First-principles data

[DFT-PBE] HgV2P4O14 in P-1, -2% biaxial strain in the (010) plane (remark: doubtful): volume = 12.6 Å3/atom; vs measured: unstrained HgV2P4O14 (P-1): volume 12.29 Å³/atom (diffraction)
[PET-OMat-S (machine-learned potential)] rock-salt cesium chloride: volume = 44.4 Å3/atom; vs measured: volume 43.24 Å³/atom (diffraction)
[rev-vdW-DF2] Pb4SSe3 in Pmm2: volume = 28.7 Å3/atom
[PET-MAD-S 1.6+D3(BJ) (machine-learned potential)] WMo3S6Se2 in Pmm2: volume = 18.5 Å3/atom
[PET-OMat-S (machine-learned potential)] FeNiB in Ima2, ε_[010] = -1.2%, uniaxial: volume = 8.9 Å3/atom
[SevenNet-l3i5 (machine-learned potential)] Zr7NbN8 in C2/m: volume = 12.1 Å3/atom
[DFT-PBEsol] TaSiCSn in Pmm2, biaxially strained by -2.4% in the (001) plane: volume = 15.9 Å3/atom
[DFT-PBEsol] CdZnS2 in P3m1, biaxially strained by -1% in the (0001) plane: volume = 21.6 Å3/atom
[DFT-PBEsol] platinum silicide (PtSi) in P6_3/mmc: volume = 15.7 Å3/atom; vs measured: PtSi (Pnma): volume 14.95 Å³/atom (diffraction)
[PBE+U] K3MgNi2F9 in P4/mmm: volume = 13.4 Å3/atom
[PBE+U] Mn4Nb2O9 in P-3c1: volume = 12.2 Å3/atom; vs measured: volume 11.77 Å³/atom (diffraction)
[PET-OMat-S+D3(BJ) (machine-learned potential)] K2Na3Ag3Se4 in Cm, biaxially strained by +2% in the (001) plane: volume = 27.2 Å3/atom